1. VFePt2 (No. 123): r²SCAN shear modulus 120 GPa, Young's modulus 304 GPa
2. Be3AsN (No. 221): r²SCAN shear modulus 85 GPa, Young's modulus 215 GPa
3. Cu(NO3)2 (P21/c): r2SCAN+U+rVV10 shear modulus 15 GPa, Young's modulus 39 GPa
4. Hf2BSb (No. 194): r²SCAN shear modulus 71 GPa, Young's modulus 180 GPa
5. KRuO4 (I41/a): r²SCAN shear modulus 12 GPa, Young's modulus 32 GPa
6. BaRu2P2 (No. 139): r²SCAN shear modulus 52 GPa, Young's modulus 133 GPa
7. Cs6RbSiAs7S15 (P1): r²SCAN shear modulus 5 GPa, Young's modulus 13 GPa
8. LiBaAl3N4 (No. 84): r²SCAN shear modulus 96 GPa, Young's modulus 233 GPa
9. PtInSn (No. 129): r²SCAN shear modulus 32 GPa, Young's modulus 88 GPa
10. W3TeSe5 (No. 8): r2SCAN+rVV10 shear modulus 32 GPa, Young's modulus 79 GPa
11. C40 NbSi2: r²SCAN shear modulus 152 GPa, Young's modulus 357 GPa [experiment: shear modulus = 153.2 GPa (single crystal, resonant ultrasound spectroscopy), Young's modulus = 362 GPa]
12. Nd7O8Te2 (I4mm): r2SCAN+D4 shear modulus 24 GPa, Young's modulus 62 GPa
13. Y4Ge3 (I-43d): r2SCAN+rVV10 shear modulus 48 GPa, Young's modulus 118 GPa
14. Ni6AuGe2 (No. 164): r²SCAN shear modulus 50 GPa, Young's modulus 137 GPa
15. Hf10SnO21 (No. 2): r²SCAN shear modulus 83 GPa, Young's modulus 214 GPa
16. Ta2BSe2 (No. 166): r2SCAN+rVV10 shear modulus 43 GPa, Young's modulus 107 GPa
17. Hf3ReOs2N (No. 227): r²SCAN shear modulus 116 GPa, Young's modulus 304 GPa
18. Li24CuZn7P4 (No. 156): GGA-PBEsol shear modulus 29 GPa, Young's modulus 70 GPa
19. Te3S2O15 (C2/c): r2SCAN+D4 shear modulus 33 GPa, Young's modulus 77 GPa
20. RhPt6Ge (No. 63): r²SCAN shear modulus 57 GPa, Young's modulus 159 GPa
21. Ca3MgO4 (No. 221): r²SCAN shear modulus 88 GPa, Young's modulus 215 GPa
22. VFeOsAl (F-43m): r²SCAN shear modulus 150 GPa, Young's modulus 378 GPa
23. TlTaO3 (No. 99): r2SCAN+rVV10 shear modulus 82 GPa, Young's modulus 205 GPa
24. Sc3TaO7 (No. 63): r²SCAN shear modulus 99.5 GPa, Young's modulus 254 GPa
25. HfZr2Ge (P42/n): r²SCAN shear modulus 62 GPa, Young's modulus 158 GPa
26. Pt2Ge5 (No. 15): r²SCAN shear modulus 55 GPa, Young's modulus 143 GPa
27. BaCuAs (P63/mmc): r2SCAN+rVV10 shear modulus 39 GPa, Young's modulus 97 GPa
28. Nd3Sc2Ga3O12 garnet: r²SCAN shear modulus 80 GPa, Young's modulus 205 GPa
29. Hf5N4Te4 (No. 10): GGA-PBEsol shear modulus 52 GPa, Young's modulus 134 GPa
30. Hf2Te (No. 12): r²SCAN shear modulus 42 GPa, Young's modulus 109 GPa
31. LiZnAlS3 (No. 36): r2SCAN+rVV10 shear modulus 25 GPa, Young's modulus 66 GPa
32. CdAlAsTe (No. 31): r²SCAN shear modulus 25 GPa, Young's modulus 66 GPa